First-principles data

Crystal & Symmetry & Case & Functional & Remark & Result & measured \\
\hline
Dy2RhCu & Fm-3m & (111) surface & DFT-r2SCAN & - & workfunction 3.0 eV & - \\
GaSbTe & Pnma, No. 62 & temperature: 600, bands: hse06, carriers: electrons, doping: 19 & strained cells' levels (r2SCAN, without spin-orbit coupling) & - & conduction-band deformation potential 3.7 eV & - \\
Ga$_{2}$Al$_{2}$SnO$_{8}$ & C2/m, No. 12 & - & DFT-r2SCAN & - & net magnetization 0.0 μ_B/atom & - \\
FeAlO$_{3}$ & R-3, No. 148 & temperature: 300 & Boltzmann equation in PET-OMat, on a structure that the potential relaxed and DFT didn't & - & direction-averaged lattice thermal conductivity at 300 K from the phonon BTE with a machine-learning interatomic potential 14.47 W/mK; largest principal value of the lattice thermal conductivity tensor at 300 K (machine learning interatomic potential, phonon BTE) 15.51 W/mK; lattice thermal conductivity along the least conductive direction at 300 K (BTE, machine-learned potential) 13.96 W/mK; MLIP-based Boltzmann-transport lattice thermal conductivity anisotropy (highest/lowest direction) at 300 K 1.11; MLIP-BTE average κ$_{lat}$ at 300 K with no isotope scattering 14.51 W/mK; phonon ⟨Γ/ω⟩ at 300 K (MLIP, BTE) 1.32 % & - \\
Ni$_{3}$GaTe$_{2}$ & P6$_{3}$/mmc, No. 194 & - & DFT-r2SCAN & - & phonon-limited resistivity along the most conductive direction at 300 K 17.78 μΩ-cm & - \\
Na2B14P2O5N14H2 & P-1 & - & G0W0@r2SCAN, before the exciton & - & calculated G0W0 band gap without excitonic effects 6.72 eV & - \\
Sr$_{3}$Ir(010) surface & Cmcm, No. 63 & - & r2SCAN+rVV10 & - & surface energy σ 0.4 J/m² & - \\
In$_{2}$Si$_{2}$O$_{7}$ & P2$_{1}$/c, No. 14 & - & r2SCANh & - & average volume per atom 12 Å^3/atom & In2Si2O7 (C2/m): volume = 11.89 Å³/atom (300 K, diffraction) \\
Ni$_{2}$TiO$_{4}$ & Fd-3m, No. 227 & temperature: 300 & Boltzmann equation in r2SCAN+U & without scattering by spins & κ$_{l}$,avg (300 K, phonon BTE, r2SCAN+U) 24.29 W/mK; lattice thermal conductivity along the least conductive direction at 300 K (BTE, r2SCAN+U) 24.29 W/mK; κ$_{L}$,max/κ$_{L}$,min at 300 K from the r²SCAN+U phonon BTE 1.00 & - \\
BiGeTe$_{3}$ & R-3, No. 148 & temperature: 600, bands: hse06, carriers: holes, doping: 19 & r2SCAN's bands fitted to HSE06's (with spin-orbit coupling) & - & HSE06+SOC band gap of the bands used 0.53 eV & - \\
Ta2VB2 & P4/mbm & - & DFT-r2SCAN & - & ΔE$_{f}$ -0.8 eV/atom & - \\
KBiTiVO$_{6}$ & Pma2, No. 28 & - & DFT-r2SCAN & - & calculated density 5.58 g/cm^3; formation energy with respect to competing phases 53 meV/atom; cohesive energy 5.42 eV/atom & - \\
Zn$_{2}$SiO$_{4}$ & Fd-3m, No. 227 & - & PBE0 & - & E$_{g}$^PBE0 5.32 eV & Zn2SiO4 (willemite, R-3): band gap = 5.4 eV \\
Na5AgP6O18 & P1 & - & r2SCAN+rVV10 & - & shear modulus μ 20 GPa; elastic modulus 54 GPa & - \\
LaHfO$_{2}$N & Pnma, No. 62 & - & DFT-r2SCAN & - & average volume per atom 14 Å^3/atom & - \\
Li$_{2}$HfTa$_{2}$Ir$_{3}$Ga$_{2}$As & Imm2, No. 44 & - & DFT-HSE06 & - & calculated minimum direct band gap 1.98 eV; calculated density 13.09 g/cm^3 & - \\